First-principles data

formula	symmetry	system	experiment	theory	remark	result
CoPt3Si4	Pm	-	-	r²SCAN	-	shortest Co–neighbor distance in the first coordination shell 2.310 Å; longest Co bond length in the first coordination shell 2.888 Å
MnCu3KS4	P-43m	biaxial ε_∥ = +1.5%, (001) plane	-	PBEsol	-	mean atomic volume 20.5 Å3/atom
Tl3AsSe3	R3m	biaxial ε_∥ = +2%, (10-10) plane	unstrained Tl3AsSe3 (R3m): band gap 1.3 eV	PBE	-	calculated lowest direct bandgap 0.985 eV
Al2TaTi	P3m1	biaxial ε_∥ = -1.2%, (0001) plane	-	EAM (force field)	doubtful: it relaxed to a cell whose proportions differ from the given one's by over 8%	strain energy per atom 3.052 meV/atom; mean in-plane stress σ_∥ (positive = tensile) -2.429 GPa
CrCsP2Te7	C2	uniaxially strained by +2% along [100]	-	PBE	-	lattice parameter a 10.41 Å; cell length b 11.09 Å; c lattice constant 7.752 Å; crystallographic density D_x 4.257 g/cm³; mean nearest-neighbor separation 2.671 Å; shortest Cr–neighbor distance in the first coordination shell 2.677 Å
RuBiO3	Pm-3m	-	-	PBEsol	-	heat of formation -0.77 eV/atom
WS3	P6/mmm	-	-	PET-OMAD-S (machine-learned potential)	-	mean atomic volume 27.0 Å3/atom
NbVP2	Imm2	-1.5% biaxial strain in the (001) plane	-	LDA	-	calculated energy gap 0.00 eV
Sb2Te3	-	sheet	-	PBEsol+D3	-	harmonic mean of the directional hole effective masses 0.957 m_e
ZrVN2	R-3m	at 4 GPa	-	PET-OMat-S (machine-learned potential)	-	mean atomic volume 10.4 Å3/atom
SnNF	F-43m	-	-	PET-MAD-S 1.6 (machine-learned potential)	-	mean atomic volume 11.8 Å3/atom
GaBNP	P3m1	-	-	PBEsol	-	calculated lowest direct bandgap 0.439 eV
GeBi2S2Te2	R3m	-	-	rev-vdW-DF2	doubtful: the gap is so narrow that the bands may be crossed or inverted	calculated energy gap 0.09 eV
γ-MgH2	Pbcn	initial structure: Pbcn	a = 4.521, b = 5.438, c = 4.934 Å (295 K, powder diffraction, on the paper's own axes); MgH2 (P42/mnm): density 1.45 g/cm³	PBEsol	-	crystallographic density D_x 1.486 g/cm³; mean nearest-neighbor separation 1.902 Å; lattice parameter a 4.469 Å; cell length b 5.386 Å; c lattice constant 4.889 Å; d_min(Mg–any atom) 1.902 Å
AgAsO2	P4mm	with the lattice vectors of AgSbO2	-	PBE+D3(BJ)	doubtful	density of states N(E) averaged over approximately E_F ± 0.2 eV 0.151 states/eV per atom
SnTiSe4	P3m1	uniaxially strained by +0.75% along [0001]	-	PBE+D3(BJ)	-	strain energy per atom 0.102 meV/atom; σ (uniaxial, tension positive) 0.253 GPa
hexagonal WC	-	-	density 15630 kg/m³ (hexagonal), a = 2.906, c = 2.839 Å (δ-WC, hexagonal, 298 K)	PBEsol	-	crystallographic density D_x 15.79 g/cm³; mean nearest-neighbor separation 2.192 Å; lattice parameter a 2.899 Å; c lattice constant 2.829 Å; ⟨d⟩ from the C site to its 6 NNs 2.192 Å
PtS	P42/mmc	-3% biaxial strain in the (100) plane	-	PBEsol	-	strain energy per atom 34.31 meV/atom; mean in-plane stress σ_∥ (positive = tensile) -10.33 GPa
ordered Ta0.5Nb0.5P	P-6m2	-	-	RPBE	-	mean atomic volume 16.2 Å3/atom
BaLiAs	P-6m2	-	-	RPBE	-	calculated energy gap 0.73 eV
Ni2Y2SiTe	R3m	with the lattice vectors of Y2Pt2SiTe	-	PBEsol	-	calculated lowest direct bandgap 0.505 eV
RhTi	P4/mmm	biaxial ε_∥ = -1%, (110) plane	unstrained RhTi (P4/mmm): a = 2.951, c = 3.354 Å (diffraction); unstrained RhTi (phase not stated): density 8.31 g/cm³	PBE	-	lattice parameter a 2.964 Å; c lattice constant 3.381 Å; crystallographic density D_x 8.431 g/cm³; mean nearest-neighbor separation 2.674 Å; shortest Ti–neighbor distance in the first coordination shell 2.674 Å; longest Ti bond length in the first coordination shell 2.964 Å
ZrHf2S6	R-3	biaxial ε_∥ = +2%, (0001) plane	-	SevenNet-0+D3(BJ) (machine-learned potential)	-	mean atomic volume 22.1 Å3/atom
AuCdSn2	P-6m2	-	-	PBE	-	heat of formation -0.05 eV/atom